Calculated properties

Pt–GaP(110) interface | Our DFT code (r2SCAN) | n-type barrier height φ_Bn: 1.33 eV [observed: Pt on GaP: Schottky barrier for electrons = 1.45 eV (300 K, n-type, highest reported value)]
Li8HgCd3Cl16 (space group C2/m) | r2SCAN+rVV10 | atomic volume: 21.3 Å^3/atom
HfGeSe (space group P4/nmm) | r2SCAN+rVV10 | ΔE_f: -1.09 eV/atom
WS2, doped with 10^20.3 cm⁻³ Nb, grown at 1100 °C with anion share 0.9 | VASP (PBEsol) (remark: an upper limit) | decimal logarithm of the compensation charge density in cm⁻³: 12
mixed FSi–SiH dimer structure (ε = +0.5%) | Quantum ESPRESSO (PBE, equivalent core) | shift in 2p binding energy of the Si atom on the left: 1.07 eV | Si 2p XPS shift of the right-hand atom: 0.16 eV
antifluorite Rb2O | r2SCAN+rVV10 | magnetization M: 0.00 Bohr magnetons per atom
Si: the Si(001) surface with 1 Ge and 3 O added, and 1 Si removed, structure a45f6e | Our DFT code (PBEsol) | energy relative to the starting structure: -0.88 eV
LaPtGeSi2 (space group Imm2) | DFT (r2SCAN) | ΔE_f: -0.84 eV/atom
Sr3Ga2O5Se (space group P4/mmm) | DFT (r2SCAN) | atomic volume: 15.1 Å^3/atom
GaN: the GaN(10−10) surface with 1 B and 2 O added, and 1 N removed, structure 075ab1 | Our DFT code (PBEsol) | energy relative to the starting structure: -0.05 eV
Al2V2Re2O15 (space group R-3m) | DFT (r2SCAN) | calculated lowest direct bandgap: 2.87 eV
La3ThN4 (space group Pm-3m) | DFT (r2SCAN) | magnetization M: 0.00 Bohr magnetons per atom
MgPtAu (space group Pnma), (100)-oriented surface | DFT (r2SCAN) | surface energy σ: 1.30 J/m^2
GeS (space group Pca21) | hybrid DFT (HSE06) | calculated lowest direct bandgap: 1.34 eV [observed: GeS (Pnma): smallest direct gap = 1.7 eV (single crystal, 20 K, photoreflectance)]
GdCuSi (space group P-6m2), face: (0 0 1) | r2SCAN, with faces that PET-OMat relaxed and DFT didn't | nanoparticle formation energy at a size of 5 nm, from slabs relaxed only with a machine-learned interatomic potential: -0.494 eV/atom
Hf2Ir (space group I4/mcm), (211)-oriented surface | DFT (r2SCAN) | surface energy σ: 2.07 J/m^2
K2Re3Se6 (space group C2/c) | DFT (r2SCAN) | magnetization M: 0.00 Bohr magnetons per atom
HfIrSi (space group Pnma), (100)-oriented surface | DFT (r2SCAN) | surface energy σ: 2.46 J/m^2
layer of silicon 20 nm thick, doped with 4×10²⁰ cm⁻³ phosphorus on a substrate with 1×10¹⁸ cm⁻³ indium and annealed at 1200 °C for 0.01 s | r2SCAN solubility by mass action in a pair-diffusion simulation | electrically active impurity concentration at the surface: 27.6 10¹⁹ cm⁻³
Y2Ni6In (space group I41/amd) | DFT (r2SCAN) | ΔE_f: -0.35 eV/atom
YRhSi3 (space group I4mm) | DFT (r2SCAN) | magnetization M: 0.00 Bohr magnetons per atom
YbPtSi (space group Pnma) | DFT (r2SCAN) | atomic volume: 18.2 Å^3/atom
HoThAl6 (space group P-6m2) | DFT (r2SCAN) | atomic volume: 20.3 Å^3/atom
Cs2PdH4 (space group P42/mnm) | r2SCAN+rVV10 | atomic volume: 23.6 Å^3/atom
Sb2S3 (space group P-3m1), (0001) surface | DFT (PBE) | VBM depth below vacuum: 5.92 eV
La3Sb (space group Pm-3m) | DFT (PBE) | ΔE_f: -0.62 eV/atom
Zn4P6N12S (space group I-43m) | DFT (r2SCAN) | volumetric mass density: 3.93 g/cm3 | decomposition energy (negative if stable): -82 meV/atom | E_coh: 4.45 eV/atom [observed: density = 3.86 g/cm³ (cubic, X-ray density from lattice parameter)]
H3C-Si-O-Si(NH)-OH dimer structure | r2SCAN ΔSCF with a full core hole | shift in 2p binding energy of the Si atom on the left: 1.22 eV | Si 2p XPS shift of the right-hand atom: 1.92 eV
Hf2N2Po (space group Immm), (001)-oriented surface | r2SCAN+rVV10 | VBM depth below vacuum: 4.90 eV
C in Al33Ga13B2N48 at −2% strain | VASP (PBEsol, Makov-Payne) | depth of the thermodynamic transition level ε(+/−): 0.356 eV | optical ionisation energy: 1.68 eV
Ba–O pair in the 20 nm Ga17In19N36 layer | HSE06 with charge correction | energy of the defect level above the VB edge: 0.6772 eV
K2EuPt2 (space group P-3m1) | DFT (PBE) | magnetization M: 0.00 Bohr magnetons per atom